Simulation summary

## cobalt metagermanate [No. 155], spin-polarized, FM
BEEF-vdW results
net magnetization: 0.6 Bohr magnetons per atom

## α-elemental iron, magnetic configuration: parallel
PBEsol+SOC results
net magnetization: 2.1 Bohr magnetons per atom
measured: Fe (Im-3m): saturation moment per atom 2.22 μB (magnetization)

## 6H-carborundum [No. 186], starting from P63mc structure 2
LDA results
remark: doubtful: it includes the strain energy of another functional's geometry
formation energy per atom: -0.3 eV atom⁻¹
measured: formation enthalpy -65.2 kJ/mol (6H, 298 K)

## ordered Mg₀.₅Cd₀.₅Cl [No. 194]
HISS results
remark: doubtful: the gap is so narrow that the bands may be crossed or inverted
calculated bandgap energy: 0.0 eV

## Cu₂SiSe₃ [No. 9], -1.6% isotropic strain within the (010) plane
r2SCAN+D3(BJ) results
calculated min. direct gap: 0.807 eV

## SnNiRe [No. 216]
PET-OMat-S (machine-learned potential) results
formation energy per atom: 0.5 eV atom⁻¹

## Cu₂Cr [No. 139], fixed CrAu₂ cell
HSE results
net magnetization: 0.0 Bohr magnetons per atom

## BiInRb₂I₆ [No. 146]
MACE-MPA-0 (machine-learned potential) results
formation energy per atom: -1.1 eV atom⁻¹

## Zn₃Pt₂Sr [No. 191]
r²SCAN results
cell length a: 5.602 Å
c-axis length: 4.068 Å
density: 10.12 g/cm³
mean nearest-neighbour (NN) spacing: 2.704 Å
shortest distance between platinum and a neighbouring atom: 2.598 Å

## MgZnMo2N4 [P-3m1]
GGA-PBEsol results
electron effective mass m*: 0.68 mₑ

## MnMg₆O₈ [No. 225]
GGA-PBEsol results
calculated bandgap energy: 2.2 eV

## HgAgPS₂O₂ [No. 5]
LAK results
remark: doubtful: it relaxed to a cell whose proportions differ from the given one's by over 8%
formation energy per atom: -0.9 eV atom⁻¹

## PdCo₄Ni₂ [No. 160]
MACE-MPA-0 (machine-learned potential) results
lowest ω_opt(Γ) (< 0 if imaginary): 63.12 cm^-1

## PoCl₂ [No. 123], Pmmm initial structure
r²SCAN results
volume per atom: 28 Å³/atom
measured: PoCl2 (Pmmm): volume 23.77 Å³/atom (diffraction)

## Sc₃LaAs₄S₄ [No. 6]
TASK results
calculated bandgap energy: 0.4 eV

## Sn₃Zn₆In₂Sr₄Ge₅ [No. 42], -0.75% isotropic strain within the (001) plane
HSE results
volume per atom: 23 Å³/atom

## WMoZr [No. 74]
r²SCAN results
calculated bandgap energy: 0.0 eV

## Al₂InScN₄ [No. 156], under uniaxial strain of -3% in the [0001] direction, other dimensions fixed
PET-OMat-S (machine-learned potential) results
strain energy per atom: 9.831 meV per atom
applied uniaxial stress (σ > 0 for tension): -8.042 GPa

## Sr₂Ba₂Se₃Te [No. 47], +2% isotropic strain within the (001) plane
r²SCAN results
calculated bandgap energy: 2.3 eV

## PtTaS₃Se [No. 156]
r2SCAN+rVV10 results
formation energy per atom: -0.8 eV atom⁻¹

## Ru₅Ti₃ [No. 123]
LDA results
calculated bandgap energy: 0.0 eV

## CsKZn2As2 [P-3m1]
GGA-PBEsol results
remark: without LO-TO splitting
highest optical phonon frequency at Γ: 238 cm^-1

## SnCd₄O₅ [No. 139]
MACE-MPA-0 (machine-learned potential) results
formation energy per atom: -1.1 eV atom⁻¹

## SrLi₂Se₂ [No. 164]
GGA-PBEsol results
cell length a: 4.289 Å
c-axis length: 7.084 Å
density: 3.817 g/cm³
mean nearest-neighbour (NN) spacing: 2.672 Å

## HfSc₆GeN [No. 216]
LDA results
near-Fermi-level density of states (DOS, window half-width ≈ 0.2 eV): 1.024 states/eV per atom

## Hf4Zr4Mo3WIr4 [P-43m], +1.5% biaxial strain in the (001) plane
r2SCAN+SOC results
volume per atom: 18 Å³/atom

## AlSc₂YN₄ [No. 8]
optB88-vdW results
electron effective mass m*: 0.28 mₑ

## ferrous niobate [No. 136]
CHGNet 0.3.0 (machine-learned potential) results
remark: without LO-TO splitting
highest optical phonon frequency at Γ: 767 cm^-1

## 1T-HfTe2 [P-3m1]
rev-vdW-DF2 results
bulk modulus B0: 29 GPa

## face-centered cubic Rn, fcc (A1) input geometry
BEEF-vdW results
Voigt–Reuss–Hill shear modulus: 1.30 GPa
E_Hill: 3.41 GPa
elastic stiffness c11: 3.91 GPa
elastic stiffness c12: 2.55 GPa
elastic stiffness c44: 2.01 GPa

## Mo₃C₂ [No. 127]
PET-MAD-S 1.6 (machine-learned potential) results
volume per atom: 11 Å³/atom

## Cu₂FeMgN [No. 123]
TM results
formation energy per atom: 0.2 eV atom⁻¹